Computed values

Cu6Fe2SnS8 (space group P-4m2)
functional: r2SCAN meta-GGA
dω/dP of the highest-frequency phonon: 6.3 cm-1/GPa
Grueneisen coefficient of the highest-lying vibrational mode: 1.30
minimum mode Grüneisen parameter γ_min (ω ≥ 50 cm-1): -1.5
incompressibility: 77 GPa

hexagonal Fe2P
functional: r2SCAN meta-GGA
dω/dP of the highest-frequency phonon: 4.2 cm-1/GPa
Grueneisen coefficient of the highest-lying vibrational mode: 2.05
minimum mode Grüneisen parameter γ_min (ω ≥ 50 cm-1): 1.21
incompressibility: 224 GPa
experiment: bulk modulus = 165 GPa (powder)

ordered In0.75Ga0.25Sb (space group I-42m)
functional: r2SCAN+rVV10
dω/dP of the highest-frequency phonon: 6.7 cm-1/GPa
Grueneisen coefficient of the highest-lying vibrational mode: 1.55
minimum mode Grüneisen parameter γ_min (ω ≥ 50 cm-1): -0.5
incompressibility: 48 GPa

D8m Mo5Si3
functional: r2SCAN meta-GGA
dω/dP of the highest-frequency phonon: 3.7 cm-1/GPa
Grueneisen coefficient of the highest-lying vibrational mode: 1.95
minimum mode Grüneisen parameter γ_min (ω ≥ 50 cm-1): 1.4
incompressibility: 255 GPa
experiment: bulk modulus = 242 GPa (single crystal, average of single-crystal elastic constants)

Ta4Co2N (space group Fd-3m)
functional: r2SCAN meta-GGA
dω/dP of the highest-frequency phonon: 3.8 cm-1/GPa
Grueneisen coefficient of the highest-lying vibrational mode: 1.64
minimum mode Grüneisen parameter γ_min (ω ≥ 50 cm-1): 0.9
incompressibility: 261 GPa

S-phase MgCuAl2
functional: r2SCAN meta-GGA
dω/dP of the highest-frequency phonon: 5.4 cm-1/GPa
Grueneisen coefficient of the highest-lying vibrational mode: 1.40
minimum mode Grüneisen parameter γ_min (ω ≥ 50 cm-1): 1.21
incompressibility: 87 GPa

LaAu (space group Cmcm)
functional: r2SCAN meta-GGA
dω/dP of the highest-frequency phonon: 3.1 cm-1/GPa
Grueneisen coefficient of the highest-lying vibrational mode: 1.80
minimum mode Grüneisen parameter γ_min (ω ≥ 50 cm-1): 1.1
incompressibility: 70 GPa

YPtGe (space group Pnma)
functional: r2SCAN meta-GGA
dω/dP of the highest-frequency phonon: 3.0 cm-1/GPa
Grueneisen coefficient of the highest-lying vibrational mode: 1.66
minimum mode Grüneisen parameter γ_min (ω ≥ 50 cm-1): 1.2
incompressibility: 129 GPa

TeSe2 (space group C2)
functional: r2SCAN+rVV10
dω/dP of the highest-frequency phonon: -11.9 cm-1/GPa
Grueneisen coefficient of the highest-lying vibrational mode: -1.04
minimum mode Grüneisen parameter γ_min (ω ≥ 50 cm-1): -1.04
incompressibility: 17 GPa

PdSeO3 (space group P2_1/m)
functional: r2SCAN+rVV10
dω/dP of the highest-frequency phonon: -2.4 cm-1/GPa
Grueneisen coefficient of the highest-lying vibrational mode: -0.09
minimum mode Grüneisen parameter γ_min (ω ≥ 50 cm-1): -0.12
incompressibility: 29 GPa

CaWO4 (space group I4_1/a)
functional: r2SCAN meta-GGA
dω/dP of the highest-frequency phonon: 2.6 cm-1/GPa
Grueneisen coefficient of the highest-lying vibrational mode: 0.24
minimum mode Grüneisen parameter γ_min (ω ≥ 50 cm-1): -0.3
incompressibility: 84 GPa
experiment: bulk modulus = 74 GPa (scheelite, powder, ADXRD in diamond-anvil cell)

dolomite-type SrSn(BO3)2
functional: r2SCAN meta-GGA
dω/dP of the highest-frequency phonon: 5.9 cm-1/GPa
Grueneisen coefficient of the highest-lying vibrational mode: 0.52
minimum mode Grüneisen parameter γ_min (ω ≥ 50 cm-1): -0.2
incompressibility: 110 GPa

cristobalite-like GeSe2 (space group I-42d)
functional: r2SCAN+rVV10
dω/dP of the highest-frequency phonon: 3.4 cm-1/GPa
Grueneisen coefficient of the highest-lying vibrational mode: 0.23
minimum mode Grüneisen parameter γ_min (ω ≥ 50 cm-1): -0.2
incompressibility: 20 GPa

Cu2GaAlSe4 (space group I-4)
functional: r2SCAN meta-GGA
dω/dP of the highest-frequency phonon: 6.4 cm-1/GPa
Grueneisen coefficient of the highest-lying vibrational mode: 1.30
minimum mode Grüneisen parameter γ_min (ω ≥ 50 cm-1): -0.9
incompressibility: 71 GPa

epsilon-TiO
functional: r2SCAN+U
dω/dP of the highest-frequency phonon: 4.6 cm-1/GPa
Grueneisen coefficient of the highest-lying vibrational mode: 1.53
minimum mode Grüneisen parameter γ_min (ω ≥ 50 cm-1): 0.9
incompressibility: 190 GPa

E-phase TiNiSi
functional: r2SCAN meta-GGA
dω/dP of the highest-frequency phonon: 3.8 cm-1/GPa
Grueneisen coefficient of the highest-lying vibrational mode: 1.64
minimum mode Grüneisen parameter γ_min (ω ≥ 50 cm-1): 1.2
incompressibility: 186 GPa

CaAu2 (space group Imma)
functional: r2SCAN meta-GGA
dω/dP of the highest-frequency phonon: 5.6 cm-1/GPa
Grueneisen coefficient of the highest-lying vibrational mode: 2.01
minimum mode Grüneisen parameter γ_min (ω ≥ 50 cm-1): 1.6
incompressibility: 72 GPa

Rb2Hg2PdBr8 (space group C2/m)
functional: r2SCAN+rVV10
dω/dP of the highest-frequency phonon: 6.1 cm-1/GPa
Grueneisen coefficient of the highest-lying vibrational mode: 0.39
minimum mode Grüneisen parameter γ_min (ω ≥ 50 cm-1): -0.19
incompressibility: 16 GPa

LaNi (space group Cmcm)
functional: r2SCAN meta-GGA
dω/dP of the highest-frequency phonon: 2.5 cm-1/GPa
Grueneisen coefficient of the highest-lying vibrational mode: 1.10
minimum mode Grüneisen parameter γ_min (ω ≥ 50 cm-1): 0.6
incompressibility: 52 GPa

YCuIn (space group P-62m)
functional: r2SCAN meta-GGA
dω/dP of the highest-frequency phonon: 4.7 cm-1/GPa
Grueneisen coefficient of the highest-lying vibrational mode: 2.23
minimum mode Grüneisen parameter γ_min (ω ≥ 50 cm-1): 1.4
incompressibility: 83 GPa

CaCo2Si2 (space group I4/mmm)
functional: r2SCAN meta-GGA
dω/dP of the highest-frequency phonon: 3.8 cm-1/GPa
Grueneisen coefficient of the highest-lying vibrational mode: 1.10
minimum mode Grüneisen parameter γ_min (ω ≥ 50 cm-1): 0.85
incompressibility: 116 GPa

Mn2CoGe (space group Imm2)
functional: r2SCAN meta-GGA
dω/dP of the highest-frequency phonon: 4.1 cm-1/GPa
Grueneisen coefficient of the highest-lying vibrational mode: 1.73
minimum mode Grüneisen parameter γ_min (ω ≥ 50 cm-1): 1.42
incompressibility: 115 GPa

Dy2Fe2Si2C (space group C2/m)
functional: r2SCAN meta-GGA
dω/dP of the highest-frequency phonon: 5.1 cm-1/GPa
Grueneisen coefficient of the highest-lying vibrational mode: 0.66
minimum mode Grüneisen parameter γ_min (ω ≥ 50 cm-1): 0.66
incompressibility: 108 GPa

Mg5NiO6 (space group C2/m)
functional: r2SCAN+U
dω/dP of the highest-frequency phonon: 3.9 cm-1/GPa
Grueneisen coefficient of the highest-lying vibrational mode: 1.17
minimum mode Grüneisen parameter γ_min (ω ≥ 50 cm-1): 0.91
incompressibility: 174 GPa